## Ba3GaO (Pm-3m)
r2SCAN meta-GGA results
N(E) within ~0.2 eV of EF: 0.937 states/eV per atom
free-carrier plasma energy averaged over all directions: 3.249 eV
⟨ρλ⟩ (orientational average): 16.20 10⁻¹⁶ Ω m²

## ZnCoMn2 (P4mm), under an applied pressure of 5 GPa
DFT-LDA results
N(E) within ~0.2 eV of EF: 1.015 states/eV per atom
average band velocity magnitude at EF: 1.522 10⁵ m/s
near-EF spin polarization: 41.18 %
maximum local spin moment: 2.859 Bohr magnetons

## HfMo3N4 (Pm-3m), on the lattice of HfTi3N4
HSE06 hybrid DFT results
N(E) within ~0.2 eV of EF: 0.537 states/eV per atom

## MoNbS3Se (P3m1), +1.5% uniaxial strain parallel to [11-20]
LDA (VWN) results
N(E) within ~0.2 eV of EF: 0.490 states/eV per atom

## Ta2TiCN2 (P-3m1)
HSE06 hybrid DFT results
N(E) within ~0.2 eV of EF: 0.357 states/eV per atom
GH: 206.8 GPa
polycrystalline Young's modulus (Hill): 514.1 GPa
second-order elastic constant C11: 604.5 GPa
second-order elastic constant C12: 176.8 GPa
second-order elastic constant C13: 221.3 GPa

## Sc2CuPd (Fm-3m), keeping the PdCuAl2 lattice
rSCAN results
N(E) within ~0.2 eV of EF: 0.601 states/eV per atom
average band velocity magnitude at EF: 5.532 10⁵ m/s

## CuAgBr6 (R-3)
r2SCAN meta-GGA results
N(E) within ~0.2 eV of EF: 1.013 states/eV per atom

## Au3Hf (I4/mmm)
PBEsol+SOC results
N(E) within ~0.2 eV of EF: 0.486 states/eV per atom
average band velocity magnitude at EF: 5.891 10⁵ m/s

## ZnMg2PbSeTe3 (Amm2), keeping the HgMg2ZnSeTe3 lattice
LAK results
N(E) within ~0.2 eV of EF: 0.122 states/eV per atom

## GaCuPtMg (F-43m)
rVV10+SOC results
N(E) within ~0.2 eV of EF: 0.319 states/eV per atom
average band velocity magnitude at EF: 9.844 10⁵ m/s

## 1T-niobium(IV) selenide, +0.75% uniaxial strain parallel to [1-100]
vdW-DF-cx results
N(E) within ~0.2 eV of EF: 0.605 states/eV per atom
average band velocity magnitude at EF: 4.569 10⁵ m/s
E_strain: 0.629 meV per atom
tension-positive uniaxial stress: 0.831 GPa

## CdZnPt2Sr (I-4m2), keeping the SrPt2ZnIn lattice
HSE06 hybrid DFT results
N(E) within ~0.2 eV of EF: 0.315 states/eV per atom

## NiMn3 (Pm-3m)
HISS results
remark: doubtful
N(E) within ~0.2 eV of EF: 0.552 states/eV per atom
average band velocity magnitude at EF: 4.823 10⁵ m/s

## CuAgBa2P2 (P-6m2)
vdW-DF-cx results
N(E) within ~0.2 eV of EF: 0.086 states/eV per atom

## Zn2AgNi2Ca (P-3m1)
r2SCAN+rVV10 results
N(E) within ~0.2 eV of EF: 0.471 states/eV per atom

## WNbTa4C3 (P3m1)
DFT (PBEsol) results
remark: doubtful: the k-mesh, or the interpolation on it, may be too coarse
N(E) within ~0.2 eV of EF: 0.322 states/eV per atom

## CuCaGe (P-6m2)
DFT (PBEsol) results
remark: doubtful
N(E) within ~0.2 eV of EF: 0.369 states/eV per atom
average band velocity magnitude at EF: 6.137 10⁵ m/s

## W5Nb3 (Pm)
DFT-LDA results
N(E) within ~0.2 eV of EF: 0.789 states/eV per atom

## Pt3Au (P-6m2)
DFT-LDA results
N(E) within ~0.2 eV of EF: 1.374 states/eV per atom
average band velocity magnitude at EF: 3.423 10⁵ m/s

## MoTi2 (I4/mmm)
HSE06 hybrid DFT results
N(E) within ~0.2 eV of EF: 1.024 states/eV per atom
average band velocity magnitude at EF: 3.522 10⁵ m/s

## Pt5Cr (P4/mmm)
r2SCAN+rVV10 results
N(E) within ~0.2 eV of EF: 1.165 states/eV per atom
near-EF spin polarization: 35.55 %
maximum local spin moment: 2.933 Bohr magnetons

## tetragonal iron hemiboride
DFT-LDA results
N(E) within ~0.2 eV of EF: 0.935 states/eV per atom
near-EF spin polarization: -9.16 %
maximum local spin moment: 1.665 Bohr magnetons
measured: ordered moment 1.9 μB (tetragonal CuAl2-type, for Fe)

## Ga2AuCu3Ca4 (Cm), (001) plane strained biaxially by +2%, remaining dimensions unchanged
r2SCAN+SOC results
N(E) within ~0.2 eV of EF: 0.465 states/eV per atom
E_strain: 6.914 meV per atom
average of the two in-plane principal stresses (tension taken as positive): 2.480 GPa

## SrPdP (P-6m2)
rMS-RPBEl results
N(E) within ~0.2 eV of EF: 0.394 states/eV per atom
average band velocity magnitude at EF: 6.749 10⁵ m/s